DFT results

PET-OMat-S+D3(BJ) (machine-learned potential) predicts that ordered Mg0.5Zn0.5Se (space group P63mc) (+2.4% isotropic strain within the (0001) plane) (remark: without LO-TO splitting) has an ω_max(Γ) of 318 cm^-1.

GGA-PBE predicts that ordered Ga0.5Al0.5As (space group P3m1) (remark: without LO-TO splitting) has an ω_max(Γ) of 344 cm^-1.

Experiment gives unstrained Te (P3221) a highest zone-centre phonon of 142 cm⁻¹ (Raman). PET-OMAD-S (machine-learned potential) gives t-Te (under uniaxial strain of +0.75% in the [1-100] direction) (remark: without LO-TO splitting) an ω_max(Γ) of 134 cm^-1.

GGA-PBEsol predicts that ordered Sc0.5In0.5N (space group C2/m) (-0.75% isotropic strain within the (001) plane) (remark: without LO-TO splitting) has an ω_max(Γ) of 591 cm^-1.

PET-OMat-S (machine-learned potential) gives Al4SbAs3 (space group Pmm2) (remark: without LO-TO splitting) an ω_max(Γ) of 365 cm^-1.

MACE-MPA-0 (machine-learned potential) predicts that Fe4CoPtNi2 (space group P4/mmm) (remark: without LO-TO splitting) has an ω_max(Γ) of 235 cm^-1.

MACE-MPA-0 (machine-learned potential) gives ordered Ge0.6Si0.4 (space group R3m) (remark: without LO-TO splitting) an ω_max(Γ) of 389 cm^-1.

When ScN (Fm-3m) is measured, the highest zone-centre phonon is 340.7 cm⁻¹ (film, spectroscopic ellipsometry). SevenNet-l3i5 (machine-learned potential) gives rock salt ScN (space group Fm-3m) (biaxially strained by +2% in the (001) plane, cell otherwise fixed) (remark: without LO-TO splitting) an ω_max(Γ) of 308 cm^-1.

PBE+D3(BJ) predicts that ordered W0.5Mo0.5S2 (space group P-6m2) (-3% isotropic strain within the (0001) plane) (remark: without LO-TO splitting) has an ω_max(Γ) of 478 cm^-1.

PBE+D3(BJ) gives WMo3S5Se3 (space group Pm) (strained +2.25% in shear between [010] and [001]) (remark: without LO-TO splitting) an ω_max(Γ) of 448 cm^-1.

r²SCAN predicts that Al3NP2 (space group P3m1) (-3% isotropic strain within the (0001) plane) (remark: without LO-TO splitting) has an ω_max(Γ) of 697 cm^-1.

PET-OMat-S (machine-learned potential) predicts that Rb2InAlSe4 (space group I-42m) (remark: without LO-TO splitting) has an ω_max(Γ) of 339 cm^-1.

MACE-MPA-0 (machine-learned potential) predicts that SnHfSi2O8 (space group Pmmm) (remark: without LO-TO splitting) has an ω_max(Γ) of 894 cm^-1.

Stillinger-Weber (force field) gives ordered Cd0.5Hg0.5S (space group P3m1) (+1.5% isotropic strain within the (0001) plane) (remark: without LO-TO splitting) an ω_max(Γ) of 363 cm^-1.

SevenNet-0 (machine-learned potential) predicts that YScN2 (space group C2/m) (under uniaxial strain of +0.8% in the [100] direction) (remark: without LO-TO splitting) has an ω_max(Γ) of 611 cm^-1.

Stillinger-Weber (force field) predicts that ordered CdS0.5Se0.5 (space group P3m1) (-1.5% isotropic strain within the (11-20) plane) (remark: without LO-TO splitting) has an ω_max(Γ) of 371 cm^-1.